Computed values

When AlGaCu2Co2Ti2 (space group P-4m2) is calculated with r2SCAN meta-GGA, the mean atomic volume is 12.7 Å³/atom.
We ran EAM (force field) on CoAl3Mo2Ti6 (space group Cmmm) and found that its mean atomic volume is 16.9 Å³/atom.
We ran DFT (PBEsol) on Al4RuCo2Pt (space group I4/mmm) and found that its mean atomic volume is 12.5 Å³/atom.
We ran r2SCAN meta-GGA on In2ZnS4 (space group P-42m) and found that its mean atomic volume is 24.0 Å³/atom. When In2ZnS4 (R3m) is measured, the volume is 22.90 Å³/atom (diffraction).
When Co5RhRu3 (space group Fmm2) is calculated with DFT (PBEsol), the mean atomic volume is 11.5 Å³/atom.
We ran DFT (PBEsol) on Zn2Ni4Ti5Hf (space group I4/mmm) and found that its mean atomic volume is 14.1 Å³/atom.
We ran DFT (PBEsol) on Pd2CaSb (space group Pnma) and found that its mean atomic volume is 20.5 Å³/atom.
When In2ZnPdIr2Ti2Hf (space group Amm2) is calculated with MS-PBEl, the mean atomic volume is 16.9 Å³/atom.
We ran DFT-LDA on Al4Ni (space group I4/mmm) and found that its mean atomic volume is 13.9 Å³/atom.
We ran PET-OMat-S (machine-learned potential) on Cu8Cr (space group I4/mmm) and found that its mean atomic volume is 12.1 Å³/atom.
When Ga4Ag3CuPt8 (space group Immm) is calculated with DFT (PBEsol), the mean atomic volume is 14.7 Å³/atom.
We ran DFT-LDA on φ-In2Ag (space group I4/mcm) and found that its mean atomic volume is 21.0 Å³/atom. Experiment gives it a volume of 22.17 Å³/atom (diffraction).
When SnLiSr (space group P-6m2) is calculated with HSE06 hybrid DFT, the mean atomic volume is 28.4 Å³/atom.
We ran PET-OMAD-S (machine-learned potential) on Ga2Pd2ScY (space group P-3m1) and found that its mean atomic volume is 18.1 Å³/atom.
When TaRhZn2 (space group Cmm2) is calculated with HSE06 hybrid DFT, the mean atomic volume is 15.0 Å³/atom.
When HgBeS2 (space group Pmn21) is calculated with PET-MAD-S 1.6 (machine-learned potential), the mean atomic volume is 19.2 Å³/atom.
When Ga2Ti6N (space group P4/mmm) is calculated with DFT (PBEsol), the mean atomic volume is 14.4 Å³/atom.
We ran SOGGA on Bi2Li2SrBaTe6 (space group Pm) and found that its mean atomic volume is 32.1 Å³/atom.
When V3C (space group Cmcm) is calculated with r2SCAN meta-GGA, the mean atomic volume is 10.7 Å³/atom.
When Re6V2Ta3Si (space group Cmmm) is calculated with DFT (PBEsol), the mean atomic volume is 14.8 Å³/atom.
When KNaSr2Br6 (space group R3) is calculated with r2SCAN meta-GGA, the mean atomic volume is 36.4 Å³/atom.
When Zr5Ti3O4 (space group Cm) is calculated with DFT (PBEsol), the mean atomic volume is 14.4 Å³/atom.
We ran r2SCAN meta-GGA on AuSrP (space group I-4m2) and found that its mean atomic volume is 23.3 Å³/atom.
When Ti2Ru6C (space group Fm-3m) is calculated with DFT (PBEsol), the mean atomic volume is 13.0 Å³/atom.